Calculated properties

WC gives Sc4InN5 (space group R-3m) a directionally averaged hole effective mass (harmonic mean) of 0.382 m0.
PBE gives rocksalt niobium(III) nitride (constrained to the ZrN lattice) a single-crystal elastic constant C44 of 64.89 GPa, a VRH Poisson's ratio of 0.292, a polycrystalline longitudinal sound velocity of 6.297 km/s, a polycrystalline shear wave velocity of 3.412 km/s and a Debye temperature Θ_D from the average sound velocity of 491.6 K. Experimentally, unstrained NbN (Fm-3m) has a C44 of 117 GPa (295 K, neutron scattering), a Poisson's ratio of 0.26 (sound velocity) and a Debye temperature of 363 K (calorimetric, heat capacity). Experimentally, unstrained NbN (hexagonal epsilon-NbN, P63/mmc) has a longitudinal speed of sound of 8.77 km/s (ceramic, 300 K, ultrasonic interferometry) and a transverse speed of sound of 4.91 km/s (ceramic, 300 K, ultrasonic interferometry).
PBEsol gives a freestanding sheet of diantimony tritelluride (biaxial in-plane strain ε = +3%) an E_vac − E_CBM of 4.74 eV.
RPBE gives rocksalt hafnium(III) nitride a cell volume per atom of 11.9 Å³ per atom. Experimentally, HfN (Fm-3m) has a volume of 11.53 Å³/atom (diffraction).
MACE-MPA-0 (machine-learned potential) gives elemental iron (space group I4/mmm) (remark: doubtful) a cell volume per atom of 10.3 Å³ per atom. Measurements on Fe (Im-3m) find a volume of 11.76 Å³/atom (298 K, diffraction).
MACE-MPA-0 (machine-learned potential) gives Au5Ga (space group R32) (+2% biaxial strain in the (11-20) plane, other dimensions held) an E_strained − E_unstrained of 9.569 meV/atom and a mean in-plane stress σ_∥ (positive = tensile) of 3.965 GPa.
PBEsol predicts that tungsten monophosphide (space group Fm-3m) has a cell volume per atom of 14.9 Å³ per atom. Experimentally, WP (Pnma) has a volume of 14.39 Å³/atom (diffraction).
r2SCAN predicts that AgCuAu2Sn2 (space group Immm) has a density of electronic states g(E) within roughly 0.2 eV on either side of the Fermi level of 0.330 states/eV per atom.
LDA predicts that BAlNSb (space group Pmm2) has a cell volume per atom of 14.1 Å³ per atom.
PBE predicts that zincblende magnesium monosulfide has a calculated smallest valence-to-conduction band gap at the same k-point of 3.332 eV.
PBE predicts that FeCo9 (space group Amm2) (at 3 GPa) has a distance from Fe to its farthest first-shell neighbor of 2.504 Å and a dilatation ΔV/V of -1.383 %.
MACE-MPA-0 (machine-learned potential) predicts that Ga4Al3As6P (space group I-4m2) has an isotropic shear modulus μ (Hill approximation) of 35.84 GPa, a Hill Young's modulus E_H of 92.61 GPa, a single-crystal elastic constant C11 of 132.8 GPa, a single-crystal elastic constant C12 of 33.39 GPa, a single-crystal elastic constant C13 of 59.43 GPa and a single-crystal elastic constant C33 of 98.60 GPa.
PBE gives GaAl2BP4 (space group Pm) an a of 7.479 Å, a unit-cell edge length b of 3.705 Å, a cell parameter along the c axis of 10.61 Å, a calculated density of 2.919 g/cm^3, an average nearest-neighbor distance ⟨d_NN⟩ of 2.200 Å and a β (conventional cell) of 90.34 °.
PBE predicts that Sn2SiGeO8 (space group Pm) has a heat of formation of -1.76 eV atom⁻¹.
rev-vdW-DF2 gives LiBiO2 (space group P4mm) (remark: without LO-TO splitting) an ω_max(Γ) of 470 cm⁻¹.
r2SCAN+rVV10 gives TiNbCo6 (space group P4/mmm) a density of electronic states g(E) within roughly 0.2 eV on either side of the Fermi level of 0.798 states/eV per atom.
SevenNet-l3i5 (machine-learned potential) gives WMoS4 (space group P-6m2) (remark: doubtful: it includes the strain energy of another functional's geometry) a heat of formation of -0.85 eV atom⁻¹.
PBE gives HfWTi2Si4 (space group Pm) (remark: doubtful: it includes the strain energy of another functional's geometry) a heat of formation of -0.56 eV atom⁻¹.
PBEsol predicts that TiHf2NbO8 (space group Cmmm) (+2.4% biaxial strain parallel to (001), zero out-of-plane strain) (remark: doubtful) has a density of electronic states g(E) within roughly 0.4 eV on either side of the Fermi level of 0.304 states/eV per atom and a degree of spin polarisation around E_F of 58.49 %.
PBE predicts that BST 50/50 (space group Fm-3m) (+1% [110] uniaxial strain) (remark: doubtful) has a directionally averaged hole effective mass (harmonic mean) of 1.195 m0.
LDA predicts that tellurium (space group C2/m) has a cell volume per atom of 31.4 Å³ per atom. In experiments on Te (P3121), the volume is 34.00 Å³/atom (diffraction).
PBE gives a freestanding sheet of TaSnS4 a calculated energy gap of 0.00 eV.
HSE06@PBE predicts that vacancy-ordered double perovskite cesium chlorostannate (+2.4% strain along the [001] axis, no transverse cell relaxation) has a calculated smallest valence-to-conduction band gap at the same k-point of 3.981 eV. When unstrained Cs2SnCl6 (vacancy-ordered double perovskite, Fm-3m) is measured, the band gap is 3.9 eV.
PBE+D3(BJ) predicts that W3MoS8 (space group P-6m2) (+0.75% (0001) biaxial strain) has a calculated smallest valence-to-conduction band gap at the same k-point of 1.410 eV. Experiment gives Mo0.25W0.75S2 (alloy, P63/mmc) a band gap of 2.27 eV (1 layer, 300 K, scanning tunnelling spectroscopy).